Simulation summary

Compound & Symmetry & System & Functional & Remark & Result & experimental value \\
\hline
ordered Fe$_2$NiIn$_{0.5}$Ga$_{0.5}$ & P$\bar{4}$m2, #115 & - & PBEsol & - & near-Fermi-level density of states (DOS, window half-width ≈ 0.2 eV) 0.582 states/eV per atom; spin polarization near the Fermi level -17.25 %; largest atomic spin magnetic moment 2.658 μB & - \\
ZnCuAl$_4$O$_8$ & F$\bar{4}$3m, #216 & external pressure of 2 GPa & PBEsol & - & cell volume per atom 9.4 Å^3/atom & - \\
Sc2Fe2CoAl & C2/m & -1% biaxial strain in the (100) plane & r2SCAN & - & net magnetization 0.64 μ_B/atom & - \\
Ca$_4$PtAg & C2/c, #15 & +2.4% (001) biaxial strain & PBEsol & - & computed VBM–CBM gap 0.00 eV & - \\
FeTi2Si2 & P4/mbm & +1.5% biaxial strain in the (100) plane & r2SCAN & doubtful & energy relative to the unstrained structure 4.286 meV/atom; half-trace of the in-plane stress tensor (compression negative) 3.703 GPa & - \\
K$_2$AgAuTe$_2$ & C2/m, #12 & - & r²SCAN+D3(BJ) & - & cell volume per atom 33.3 Å^3/atom & - \\
InScSe$_2$ & P4/mmm, #123 & - & LDA & - & near-Fermi-level density of states (DOS, window half-width ≈ 0.2 eV) 0.690 states/eV per atom; average Fermi velocity 4.712 10⁵ m/s & - \\
SrHfSe3 & Cmcm & - & MACE-MPA-0 (machine-learned potential) & without LO-TO splitting & top zone-centre optical mode 232 1/cm & - \\
Ag$_3$PS$_4$ & Pmn2$_1$, #31 & +4.5% [001]/[010] shear strain & PBEsol & - & m$_e$* 0.20 m_0 & - \\
InGa$_2$B$_2$Bi$_5$ & R3m, #160 & - & PBEsol & - & cell volume per atom 28.1 Å^3/atom & - \\
Ba$_2$Nb$_5$O$_9$ & P4/mmm, #123 & +2.25% (100) biaxial strain & PBEsol & - & cell volume per atom 13.6 Å^3/atom & unstrained Ba2Nb5O9 (P4/mmm): volume = 13.29 Å³/atom (diffraction) \\
ordered Hf$_{0.5}$Zr$_{0.5}$WSi$_2$ & Pmmm, #47 & - & HSE06 & doubtful: it includes the strain energy of another functional's geometry & formation energy per atom -0.11 eV atom⁻¹ & - \\